Compound, Symmetry, System, Functional, Remark, Result, expt.
RbKLu2P2O, I4mm, -, r2SCAN meta-GGA, -, "mass per unit volume 5.284 g/cm3; mean NN distance 2.675 Å; lattice parameter along the a axis 4.516 Å; lattice constant c 17.03 Å; ⟨dNN⟩ (Lu site, 2-fold coordination) 2.258 Å", -
Hf-Mn-Ag compound Hf3Mn2Ag, "P4/mmm, No. 123", -, HSE06 hybrid DFT, -, DOS near EF (about ±0.2 eV) 0.384 states/eV per atom, -
Y2Ge2O7, "P43212, No. 96", -, DFT (PBEsol), -, static dielectric constant ε0 11.6, -
KYCoCl6 (potassium yttrium cobalt chloride), "P312, No. 149", -, BEEF-vdW, -, volume 29.6 Å3/atom, -
Hf4AlC2Se, "P-6m2, No. 187", +1.5% equibiaxial strain in (0001), DFT (PBEsol), -, volume 16.2 Å3/atom, -
Pd-Pt-Al compound Pd2Pt2Al, "I4/mmm, No. 139", +2% uniaxial strain parallel to [100], EAM (force field), -, "E(ε) − E(0) 2.907 meV/atom; uniaxial stress (+ tensile, − compressive) 2.934 GPa", -
Ag-Pt-Au compound AgPtAu6, "I4/mmm, No. 139", +2.25% equibiaxial strain in (110), DFT-LDA, doubtful, DOS near EF (about ±0.2 eV) 0.318 states/eV per atom, -
Y-Hf-Ni compound YHf4Ni5, "P4/mmm, No. 123", -, PET-OMat-S (machine-learned potential), -, elastic stiffness constant C44 36.03 GPa; Poisson's ratio from the Hill-averaged bulk and shear moduli 0.367; polycrystalline longitudinal sound velocity 4.030 km/s; transverse acoustic velocity vT in polycrystalline form 1.848 km/s; ΘD (elastic) 242.7 K, -
Cd4Zn4Se7Te, Pmm2, -, DFT (PBEsol), -, volume 25.9 Å3/atom, -
Al4ZrGeS10, "Amm2, No. 38", +0.5% equibiaxial strain in (100), r2SCAN meta-GGA, -, volume 20.8 Å3/atom, -
Pb5Se3Te2, C2/m, at 1.5 GPa, HSE06 hybrid DFT, -, calculated smallest valence-to-conduction band gap at the same k-point 0.876 eV, -
In3GaAl2N6, Cm, -, PET-MAD-S 1.6 (machine-learned potential), -, formation energy per atom -0.66 eV per atom, -
NpP, P-6m2, -, AM05, -, magnetic moment per atom 1.89 μB per atom, -
Ba6MgHg, I4/mmm, -, r2SCAN meta-GGA, -, formation energy per atom -0.15 eV per atom, -
C22H24S2, "P-1, No. 2", 1 GPa, r2SCAN+D4, -, volume 8.5 Å3/atom, "C22H24S2 (P-1) at ambient pressure: volume = 9.79 Å³/atom (300 K, diffraction)"
BeZnPb2As4, I-42m, -, MACE-MPA-0 (machine-learned potential), -, formation energy per atom 0.00 eV per atom, -